Simulation summary

Sr2Bi2O5 (Pnma); r²SCAN+rVV10; calculated band gap 2.62 eV
rocksalt silver fluoride; HSE06+D3; calculated band gap 1.37 eV [experimental value: band gap = 2.8 eV]
WOF4 (tungsten oxytetrafluoride) (P-1); r²SCANh; calculated band gap 6.00 eV
alpha-cesium antimony chloride (P321); r²SCAN; calculated band gap 2.54 eV [experimental value: optical gap = 2.86 eV (single crystal, 295 K, UV-vis absorption edge)]
bixbyite lanthanum oxide; LDA; calculated band gap 3.33 eV [experimental value: La2O3 (C-form, Ia-3): optical gap = 5.6 eV (film, onset of strong absorption, UV absorption edge)]
Sr2CuO2Cl2 (strontium copper oxychloride) (I4/mmm); PBE0; calculated band gap 3.50 eV [experimental value: optical gap = 2.0 eV (roughly, at the peak of the charge-transfer exciton, at an unstated temperature, from the optical absorption spectrum)]
monoclinic cerium phosphate; r²SCAN; calculated band gap 0.95 eV
Ga4SnSe7 (Pc), on the r2SCAN+rVV10 structure; G0W0@HSE06; calculated band gap 3.17 eV [experimental value: band gap = 2.55 eV]
B1 calcium selenide; HSE06+D3; calculated band gap 2.86 eV [experimental value: band gap = 3.85 eV (NaCl type, single crystal, 2 K, indirect, X conduction band to Gamma valence band)]
Mn5Si3O12 (Ia-3d); vdW-DF3-opt2; calculated band gap 0.00 eV
ThO2 (Fm-3m); HSEsol; calculated band gap 6.05 eV [experimental value: band gap = 5.75 eV]
Ba5Ta4O15 (P-3m1); PBE0; calculated band gap 5.39 eV [experimental value: optical gap = 3.97 eV (hexagonal layered perovskite, powder, 298 K, UV-vis diffuse reflectance)]
rock-salt MgS (Fm-3m); OFR2; calculated band gap 3.06 eV
corundum-type Mg4Ta2O9; r²SCAN+D3; calculated band gap 4.86 eV
CsLiSO4 (cesium lithium sulfate) (Pnma); BLYP; calculated band gap 5.00 eV
K3B6O10Cl (KBOC) (R3m); r²SCAN; calculated band gap 6.09 eV
Ba2YInSe5 (Cmc2_1), on the r2SCAN+rVV10 structure; PBEsol-1/2; calculated band gap 2.13 eV [experimental value: band gap = 2.31 eV (powder, diffuse reflectance)]
Ca12Al14O33 (C12A7) (I-4), on the r2SCAN structure; G0W0@HSE06; calculated band gap 4.31 eV [experimental value: Ca12Al14O33 (I-43d): optical gap = 5.0 eV (approximate value, undoped insulating)]
Ca4LaO(BO3)3 (lanthanum calcium oxyborate) (Cm); BLYP; calculated band gap 4.30 eV
Rb(H2SeO3)(HSeO3) (P2_12_12_1); RPBE; calculated band gap 4.02 eV [experimental value: optical gap = 4.84 eV (single crystal, 293 K, optical absorption edge)]
Be3Al2Si6O18 (beryllium aluminum silicate) (P6/mcc); B3LYP; calculated band gap 7.50 eV [experimental value: band gap = 8.9 eV (single crystal, 300 K, estimate from VUV reflection and luminescence excitation spectra)]
rhombohedral gallium fluoride, on the r2SCAN structure; mBJ; calculated band gap 9.06 eV [experimental value: band gap = 9.8 eV]
SbTeI (antimony telluroiodide) (C2/m), on the r2SCAN+rVV10 structure; r²SCANh; calculated band gap 1.31 eV [experimental value: SbTeI (phase not stated): optical gap = 1.25 eV (along c, E parallel to c)]
tetragonal BaC2 (I4/mmm); r²SCANh; calculated band gap 2.67 eV